Calculated properties

1. triclinic Ba32Ga12O(001) surface in P1, no. 1: RPBE (remark: relaxed again to a volume 12% larger than its try's) energy of hydrogen adsorption with the revised Perdew–Burke–Ernzerhof (RPBE) functional -0.61 eV, RPBE adsorption energy of NH -0.84 eV, ΔE_H* − ΔE_NH* from RPBE 0.23 eV
2. cubic InO3W in Pm-3m, no. 221: r2SCAN meta-GGA D_calc 9.17 g/cm³, energy relative to the most stable decomposition products 212 meV/atom, cohesive energy (E_coh) 5.45 eV atom⁻¹, density of states at the Fermi energy 0.22 per eV per atom
3. tetragonal GeScV in P4/nmm, no. 129: r2SCAN meta-GGA average volume per atom 17.0 A^3/atom
4. Mn3Pd5CuPb in C2/m: r2SCAN meta-GGA largest atom-resolved magnetic moment 4.15 μB, volume magnetization μ0M 0.00 T, spin polarization ratio at the Fermi energy (absolute value) 0.00 %, energy of the lowest non-ferromagnetic order relative to the ferromagnetic state -141 meV per magnetic atom
5. CuRhO2 in P63/mmc, (10-11) surface: r2SCAN+U surface energy γ 1.53 J m-2
6. monoclinic HO5TiV(110) surface in P21/c, no. 14: r2SCAN+U+rVV10 surface energy γ 0.77 J m-2
7. hexagonal LaNiO3 in P63/mmc, no. 194: r2SCAN meta-GGA average volume per atom 11.3 A^3/atom; vs observed: LaNiO3 (R-3c): volume 11.25 Å³/atom (diffraction)
8. orthorhombic silver antimonate (AgSbO3) in Pnn2, no. 34: r2SCAN meta-GGA formation energy from the elements -1.10 eV atom⁻¹
9. TmRh2Ge2 in I4/mmm, (103) surface: r2SCAN meta-GGA surface energy γ 1.30 J m-2
10. tetragonal LiMgNaSiTe4(100) surface in I-4, no. 82: r2SCAN+rVV10 ionization potential 5.67 eV
11. cubic Al3InP4 in P-43m, no. 215: HSE06 with spin-orbit coupling where it matters, averaged at 300 K, over all directions average effective mass of holes with the HSE06 hybrid functional 0.74 m₀
12. monoclinic CaLa2O6Zr in P21, no. 4: r2SCAN meta-GGA shear modulus G 48 GPa, E 128 GPa
13. NaRhP2O7 in P21/c: r2SCAN+rVV10 D_calc 3.96 g/cm³, energy relative to the most stable decomposition products -26 meV/atom, cohesive energy (E_coh) 5.18 eV atom⁻¹
14. trigonal AlLaO6Te in P-31c, no. 163: r2SCAN+rVV10 bulk modulus B 154 GPa
15. triclinic Al3As4CuSeSn in P1, no. 1: r2SCANh formation energy from the elements -0.45 eV atom⁻¹
16. orthorhombic Cs2MgO2 in Ibam, no. 72: HSE06 hybrid DFT theoretical smallest direct gap 3.72 eV, theoretical band gap including spin-orbit coupling 3.27 eV, D_calc 4.56 g/cm³, energy relative to the most stable decomposition products 54 meV/atom
17. Li2GeSe3 in Cmc21: r2SCAN+rVV10 bulk modulus B 32 GPa
18. trigonal Al2C2Sr in P-3m1, no. 164, elements: metals: r2SCAN meta-GGA formation energy E_f of the most favorable swap defect between two different elements 5.74 eV
19. monoclinic Bi2O8ScY in P2/c, no. 13: HSE06 hybrid DFT theoretical bandgap 2.56 eV
20. CaSnO3 in R-3: r2SCAN meta-GGA net spin moment 0.00 μB per atom
21. CaYScTiO6 in Pc, Sb on Ti's site: the study of a defect in HSE06 (with r2SCAN's lattice and size correction) antimony donor binding energy below the conduction band edge with the HSE06 hybrid functional 0.57 eV, defect acceptor ionization energy EA − EV calculated with HSE06 4.81 eV, deepest defect energy level above the VBM or below the CBM, whichever is closer (DFT-HSE06) 0.57 eV
22. In2Al4AsP5 in Cm: r2SCAN+rVV10 net spin moment 0.00 μB per atom
23. orthorhombic LaS2ScSe in Pnma, no. 62, P on the S site (P_S): the study of a defect (r2SCAN, along one configuration coordinate) room-temperature linewidth of the acceptor emission band 0.38 eV, defect Huang-Rhys factor S 16.4
24. monoclinic CaGa2GeO8PbZn in Pc, no. 7: r2SCAN meta-GGA formation energy from the elements -2.03 eV atom⁻¹
25. orthorhombic Gd2O10Rb5Sc3(100) surface in Cmcm, no. 63: r2SCAN+rVV10 surface energy γ 1.02 J m-2
26. rock-salt scandium monosulfide in Fm-3m, no. 225: r2SCAN meta-GGA formation energy from the elements -2.11 eV atom⁻¹; vs observed: formation enthalpy -413 kJ/mol (powder, 298 K, mass-loss Knudsen effusion)
27. ThNTe in P4/nmm: r2SCAN meta-GGA net spin moment 0.17 μB per atom
28. hexagonal NPW(10-10) surface in P63mc, no. 186: r2SCAN meta-GGA work function Φ 4.56 eV
29. orthorhombic Al2MgP4Si in Pmn21, no. 31: r2SCAN meta-GGA net spin moment 0.00 μB per atom
30. trigonal Ge2N2Ti3(10-13) surface in P-3m1, no. 164: r2SCAN meta-GGA surface energy γ 1.14 J m-2
31. orthorhombic iron diantimonide (FeSb2) in Pnnm, no. 58: r2SCAN meta-GGA average volume per atom 21.1 A^3/atom; vs observed: volume 20.32 Å³/atom (diffraction)
32. rhombohedral AuS2Sc in R-3m, no. 166: r2SCAN+rVV10 theoretical bandgap 1.31 eV